In experiments on BN (hexagonal (layered), P63/mmc), the smallest direct gap is 6.42 eV (film, 300 K, photocurrent excitation spectroscopy). DFT-HSE06 predicts that BN [P63/mmc] has a computed direct band gap of 5.18 eV.
DFT-HSE06 predicts that GeSi2O6 [C2/c] has a computed direct band gap of 5.92 eV, a computed band gap with SOC of 5.78 eV, a density of 3.82 g/cm3 and a formation energy ΔE$_{cp}$ relative to the most competing phases of 90 meV atom⁻¹.
DFT-HSE06 predicts that In2SiO5 [C2/c] has a computed direct band gap of 3.49 eV and a computed band gap with SOC of 3.46 eV.
DFT-HSE06 predicts that CuScTe2 [P3m1] has a computed direct band gap of 1.47 eV and a computed band gap with SOC of 0.57 eV.
DFT-HSE06 predicts that BiP$_7$ [#198] has a computed direct band gap of 2.17 eV, a computed band gap with SOC of 1.85 eV and a density of 2.79 g/cm3.
DFT-HSE06 gives BaTiO$_2$(O$_2$) [#33] a computed direct band gap of 5.17 eV and a computed band gap with SOC of 5.13 eV.
Measurements on B2 O4 Zn1 (phase not stated) find a density of 4.2 g/cm³ (single crystal). DFT-HSE06 predicts that B2 O4 Zn1 [R-3] has a computed direct band gap of 7.14 eV, a density of 4.26 g/cm3 and a formation energy ΔE$_{cp}$ relative to the most competing phases of 98 meV atom⁻¹.
HSE06+D3 predicts that HgCdZn(SH)S$_2$Cl [#156] has a computed direct band gap of 1.88 eV, a computed band gap with SOC of 1.84 eV, a density of 5.17 g/cm3 and a formation energy ΔE$_{cp}$ relative to the most competing phases of 63 meV atom⁻¹.
DFT-HSE06 predicts that ThAl$_4$C$_4$ [#164] has a computed direct band gap of 0.98 eV and a computed band gap with SOC of 0.34 eV.
DFT-HSE06 gives Sr$_3$Ta$_4$O$_{12}$F$_2$ [#166] a computed direct band gap of 5.26 eV.
DFT-HSE06 gives Cs$_2$In$_2$SiSe$_6$ [#140] a computed direct band gap of 3.20 eV and a computed band gap with SOC of 3.10 eV.
DFT-HSE06 predicts that BaTaF₇ [No. 205] has a computed direct band gap of 8.11 eV.
DFT-HSE06 gives Tl$_2$Hf$_2$O$_5$ [#2] a computed direct band gap of 2.61 eV and a computed band gap with SOC of 2.22 eV.
DFT-HSE06 predicts that Cs$_3$AlP$_2$ [#12] has a computed direct band gap of 1.90 eV.
DFT-HSE06 predicts that pyrochlore calcium pyroantimonate has a computed direct band gap of 1.44 eV.
DFT-HSE06 gives AgAlTeSe [#24] a computed direct band gap of 2.07 eV and a computed band gap with SOC of 1.89 eV.
DFT-r2SCAN predicts that Rb2TlSbO3 [P213] has a computed direct band gap of 2.29 eV.
DFT-HSE06 gives Mg$_3$In$_2$Sn$_3$As$_8$ [#111] a computed direct band gap of 0.40 eV.
DFT-HSE06 predicts that HfSe$_2$S [#11] has a computed direct band gap of 1.47 eV and a computed band gap with SOC of 1.20 eV.
DFT-HSE06 predicts that SmGaO$_3$ [#167] (remark: 4f levels left out) has a computed direct band gap of 5.87 eV and a computed band gap with SOC of 5.83 eV.
DFT-HSE06 predicts that Ag$_3$Al$_2$V$_3$O$_{12}$ [#230] has a computed direct band gap of 3.48 eV and a computed band gap with SOC of 3.41 eV.
DFT-HSE06 predicts that BiSb3S6 [P21/m] has a computed direct band gap of 1.83 eV.
r2SCAN+U gives GaNbWO$_6$ [#9] a computed direct band gap of 2.40 eV and a computed band gap with SOC of 2.33 eV.
DFT-HSE06 predicts that Ce$_8$BiTh$_3$O$_{24}$ [#156] has a computed direct band gap of 1.73 eV.